Calculated properties

r2SCAN+rVV10 gives TcIrB4 (P21/m, No. 11) a volume of 9.2 Å³ per atom.
r2SCAN+rVV10 predicts that germanium(II) bromide (GeBr2) (P-3, No. 147) has a volume of 30.1 Å³ per atom. When GeBr2 (P21/c) is measured, the volume is 30.49 Å³/atom (diffraction).
r2SCAN+rVV10 gives GeAsSe (R-3m) a volume of 22.9 Å³ per atom. Experimentally, GeAsSe (Pnna) has a volume of 24.94 Å³/atom (diffraction).
DFT (r2SCAN) gives RbSnSb (P63mc, No. 186) a volume of 39.1 Å³ per atom.
r2SCAN+rVV10 gives Al2O2(C4O4) (C2/m, No. 12) a volume of 10.9 Å³ per atom.
DFT (r2SCAN) predicts that WAl5 (R-3c, No. 167) has a volume of 15.1 Å³ per atom.
HSE06+D3 gives defect chalcopyrite HgAl2S4 a volume of 21.6 Å³ per atom. In experiments on it, the volume is 22.07 Å³/atom (diffraction).
DFT (r2SCAN) predicts that Tc6RuRh (P3m1) has a volume of 14.0 Å³ per atom.
DFT (r2SCAN) gives scheelite-type zirconium orthogermanate a volume of 10.5 Å³ per atom. When it is measured, the volume is 10.41 Å³/atom (diffraction).
r2SCAN+rVV10 predicts that Cs2CeBr6 (P-31m, No. 162) has a volume of 45.7 Å³ per atom.
DFT (r2SCAN) predicts that Rb3Zn2As3 (Amm2, No. 38) has a volume of 31.2 Å³ per atom.
DFT (r2SCAN) gives Rb4Na2(O2)3 (Immm, No. 71) a volume of 19.9 Å³ per atom.
DFT (r2SCAN) predicts that LuIr2BeB (P4/nmm, No. 129) has a volume of 13.6 Å³ per atom.
r2SCAN+rVV10 gives Pb4HgTe5 (P3m1, No. 156) a volume of 34.8 Å³ per atom.
DFT (r2SCAN) predicts that CuBe3 (P63/mmc, No. 194) has a volume of 8.8 Å³ per atom.
DFT (r2SCAN) gives KTaO2Cl2 (P4/mmm, No. 123) a volume of 20.7 Å³ per atom.